First-principles data

PET-OMAD-S (machine-learned potential) predicts that zinc-blende GaAs [F-43m] has a formation energy from the elements of -0.31 eV/atom. Experimentally, it has a formation enthalpy of -71 kJ/mol (298 K, thermochemical tables).

HSE06@PBE gives a 2D slab of orthorhombic GeSe (4-layer stack) an electron affinity χ of 3.48 eV. In the lab, GeSe (Pnma) shows an electron affinity of 4.27 eV (ionisation energy less the band gap).

PET-OMat-S+D3(BJ) (machine-learned potential) predicts that neutral v_Se in 2H-MoSe2 [P63/mmc] (24-atom simulation cell, Mo-rich chemical potentials) has an E_form of 2.29 eV.

GLLB-SC gives a 2D slab of Hf1 S1 Se1 [P2/m] (3-layer stack) an electron band mass of 0.40 m₀.

SevenNet-l3i5 (machine-learned potential) gives Al1 Rh3 [P63/mmc] a formation energy from the elements of -0.50 eV/atom.

PET-OMat-S (machine-learned potential) gives Al1 Ga2 In3 S4 Te4 [Pm] a bulk elastic modulus of 35 GPa.

PBEsol gives Co1 Mn1 Sb4 [P2/m] a smallest interatomic separation of 2.526 Å.

rev-vdW-DF2 gives Ta_Hf (next to 6 Te) in Hf1 Se1 Te1 [P-6m2] (12.5% Ta substitution) a lattice parameter along the a axis of 3.722 Å, a c-axis length of 13.50 Å, an average of the 6 shortest interatomic distances from the doping site of 2.818 Å and a relative change in mean atomic volume of -1.399 %.